Computed values

Crystal, Symmetry, Case, Theory, Remark, Result, experimental value
Y6C2NO3, C2/m, -, PBEsol, -, bulk modulus 150 GPa, -
AgZnAsO4, I-4, +0.75% biaxial strain parallel to (001), HLE16, -, theoretical smallest direct gap 3.822 eV, -
AgHfPd, P4/nmm, -, PBEsol, -, formation energy -0.4 eV per atom, -
C2HgN2S2, C2/m, at 0.5 gigapascals, rVV10, without LO-TO splitting, highest zone-center phonon 2063 cm⁻¹, C2HgN2S2 (C2/m) at ambient pressure: highest zone-centre phonon 2112 cm⁻¹ (Raman spectroscopy)
intermetallic AgHfZn4, P6/mmm, using the MgHfZn4 cell parameters, PBEsol, -, resistivity from phonons at 300 K (in the basal plane) 27.20 μΩ cm; resistivity from phonons at 300 K (along c) 15.08 μΩ cm; electron-phonon coupling constant λ 0.522; electrons' mean free path at 300 K 6.011 nm, -
Ga3AlInBi3Sb2, P1, -, HSE06, -, formation energy -0.1 eV per atom, -
Ca3Zn3S5Se, P3m1, -, AK13, -, electron effective mass 0.44 electron masses, -
Mg3BN3, P4/mmm, -, AK13, -, mean electronic relative permittivity 4.169; long-wavelength refractive index (mean over directions) 2.042, -
Ge2ClF5, I4mm, -, PBEsol, doubtful, lattice constant c 9.081 Å, -
BaSrPd2Ga2Sn4, Amm2, -, r2SCAN, -, density 7.050 g/cm³; mean distance to the nearest neighbour 2.765 Å; lattice constant a 6.679 Å; lattice constant b 6.684 Å; lattice constant c 11.10 Å; mean distance from the Pd site to its 5 nearest neighbours 2.653 Å, -
CsRbGeCl4, I4mm, -, HSE06, -, volume 34 Å³ per atom, -
calcium copper zinc boride CaCu2Zn2B, P4/mmm, -, HISS, -, lowest optical phonon at the zone centre (negative if imaginary) -93.67 cm⁻¹, -